Simulation summary

CdHgPCl in R3m, two-dimensional (2D) nanosheet, 2 layers / PBE+D3(BJ) (remark: doubtful: the k-mesh, or the interpolation on it, may be too coarse) / work function Φ: 4.3 eV
MoSeTe in Pnma, two-dimensional (2D) nanosheet, 1 layer / PBE+D3(BJ) / work function Φ: 4.6 eV
B27 titanium monosilicide (001), 5.0 Å film / vdW-DF-C09 / work function Φ: 4.2 eV
NiAs-type titanium monosulphide (10-10), 11.3 Å film / DFT-r2SCAN / work function Φ: 4.0 eV
BaMnCoAs$_2$ (100) in I-4m2, 8.0 Å film / DFT-PBE (remark: doubtful) / work function Φ: 3.5 eV
delta′-dititanium nitride (001), 13.2 Å film / DFT-PBE / work function Φ: 3.6 eV
elemental rhodium (Rh), (111) surface plane, 4.4 Å film / DFT-PBEsol / work function Φ: 5.3 eV; vs experiment: work function 5.46 eV (single crystal, (111) face, recommended value from a review of measurements)
FeB-type hafnium monosilicide (100), 13.6 Å film / DFT (LDA) / work function Φ: 3.1 eV